DFT results

With PBE, we obtain for Pd4Se (P-42_1c) a magnetization M of 0.00 μ_B/atom.
Calculations on Cs3NaAu4 (P4/mmm) with r2SCAN yield a volume per atom of 34.1 Å³/atom.
Calculations on Ba7In2Se6F8 (C2/m) with r2SCAN yield a volume per atom of 24.3 Å³/atom. In the lab, Ba7In2Se6F8 (C2/m) shows a volume of 23.82 Å³/atom (153 K, diffraction).
Calculations on LiMnF4 (C2/m) with r2SCAN yield a formation energy per atom of -2.98 eV atom⁻¹.
Calculations on IrOsO4 (Cmmm) with r2SCAN yield a formation energy per atom of -1.03 eV atom⁻¹.
With r2SCAN+U, we obtain for ScCrVO7 (P1) (element: Li) an average binding energy of interstitial Li of 3.53 eV atom⁻¹, a V_avg for Li intercalation of 3.53 V, a volumetric strain ΔV/V0 due to filling with Li of -3.6 %, an inserted Li per f.u. of 1 and a ΔE vs. competing phases (Li-filled host) of 69 meV atom⁻¹.
Calculations on AgBiTe2 (silver bismuth telluride) (R-3m) with HSE06 yield a calculated Eg (direct) of 1.39 eV. Experiment gives AgBiTe2 (rocksalt (B1), Fm-3m) a band gap of 0.3 eV.
With r2SCAN+U, we obtain for Cs2NaWBr6 (Fm-3m) a largest atomic magnetic moment of 2.10 Bohr magnetons, a net magnetization of 0.00 T and an E(lowest non-FM order) − E(FM) of -3 meV per magnetic atom.
With r2SCAN, we obtain for B3AsS6 (R3) a volume per atom of 28.6 Å³/atom.
With r2SCAN, we obtain for ReTcB4 (Pmmn) a calculated Eg of 0.00 eV.
Calculations on calcium ferrite-type NaV2O4 with r2SCAN+U yield a formation energy per atom of -2.44 eV atom⁻¹.
With r2SCAN, we obtain for Ti2Mn2BeSi (C2/m) a largest atomic magnetic moment of 2.50 Bohr magnetons, a net magnetization of 0.40 T and an abs((N_↑ − N_↓)/(N_↑ + N_↓)) at EF of 26 %.
Calculations on CuMn4O8 (Cm) with r2SCAN yield a ρ_calc of 5.13 g/cm³ and an atomization energy per atom of 4.88 eV atom⁻¹.
Calculations on NaMnO(PO4) (C2/c) with r2SCAN yield a ρ_calc of 3.79 g/cm³, a decomposition energy (negative if stable) of 1 meV atom⁻¹ and an atomization energy per atom of 4.99 eV atom⁻¹.
With HSE06, we obtain for RbCdAs (P6_3/mmc) a calculated Eg (direct) of 0.41 eV.
With HSE06, we obtain for CaHfF6 (P-31c) a magnetization M of 0.00 μ_B/atom.
With r2SCAN, we obtain for EuRhCuP2 (P4/nmm) a shear modulus of 37 GPa and an E-modulus of 94 GPa.
With PBE, we obtain for K2Cu2SnSe4 (Ibam) a volume per atom of 27.0 Å³/atom.
Calculations on Cs2AgScF6 (Fm-3m) with r2SCAN yield a ρ_calc of 4.90 g/cm³.
Calculations on Ba2CoGeO6 (C2) with r2SCAN+U yield a volume per atom of 13.7 Å³/atom.
Calculations on CoIr2S4 (Fd-3m) with r2SCAN yield a largest atomic magnetic moment of 2.18 Bohr magnetons, a net magnetization of 0.00 T and an E(lowest non-FM order) − E(FM) of -71 meV per magnetic atom.
With r2SCAN+rVV10, we obtain for Li2Mn3Te4 (I-42m) a ρ_calc of 4.46 g/cm³ and an atomization energy per atom of 3.37 eV atom⁻¹.
With r2SCAN, we obtain for Ta2N (ditantalum nitride) (P-3m1) a shear modulus of 120 GPa and an E-modulus of 316 GPa. Experiment gives Ta2N (P63/mmc) a Young's modulus of 350 GPa (as-sputtered, less dense than annealed film, on sapphire, nanoindentation).
Calculations on monoclinic terbium(III) oxide (gap: HSE06, wavelength: 589, thickness: 500) with an independent-particle absorption spectrum (PBE, shifted to HSE06's gap) yield a V-number of 44.9.